Simulation summary

| Crystal | Symmetry | Case | experiment | Functional | Volume per atom [A^3/atom] |
|---|---|---|---|---|---|
| hexagonal ZnBaGeSb2 | P-6m2 | - | - | r2SCAN | 34 |
| GeBi3SbSe7 | P3m1 | - | - | rev-vdW-DF2 | 27 |
| orthorhombic beryllium bromide (BeBr2) | Ibam | -1.2% uniaxial strain along [001] | unstrained BeBr2 (Ibam): volume = 26.77 Å³/atom (diffraction) | LDA | 24 |
| chalcopyrite magnesium silicon nitride | - | - | - | PBE | 11 |
| Ca2GaTaN4 | P4mm | - | - | PBEsol | 14 |
| orthorhombic Al2Ga2AsN3 | Fmm2 | - | - | PET-OMat-S (machine-learned potential) | 14 |
| MgZn3S2Se2 | P3m1 | -2.25% uniaxial strain along [0001] | - | r2SCAN | 22 |
| tetragonal Ga2InAlSb4 | P-4m2 | -1.5% biaxial strain in the (100) plane | - | PET-MAD-S 1.6 (machine-learned potential) | 30 |